DFT results

the silver zinc indium sulfide AgZn2InS4 (No. 31) was studied in r²SCAN, where its calculated minimum vertical gap between the valence and conduction bands equals 1.61 eV.
the lithium cobalt selenide LiCoSe2 (No. 164) was studied in HSE, where its calculated minimum vertical gap between the valence and conduction bands equals 1.74 eV.
Within HSE, IrICl2 (No. 12) is found to have a calculated minimum vertical gap between the valence and conduction bands of 2.55 eV.
Within r²SCAN, lead hafnate (PbHfO3) (No. 74) (ISPIN = 1) is found to have a calculated minimum vertical gap between the valence and conduction bands of 2.73 eV. Experimentally, PbHfO3 (perovskite, Pbam) has a band gap of 3.4 eV (optical measurement).